How well do first-principles methods describe Yb3SnO (Pm-3m)?

Lattice constant a: calculated: PBEsol 4.658 Å | experiment: 4.837 Å (diffraction)
Volume: calculated: r2SCAN+rVV10 21.16 Å³/atom; PBE 22.12 Å³/atom; SevenNet-l3i5 (machine-learned potential) 21.72 Å³/atom; LAK 21.5 Å³/atom; PBEsol 20.22 Å³/atom | experiment: 22.63 Å³/atom (diffraction)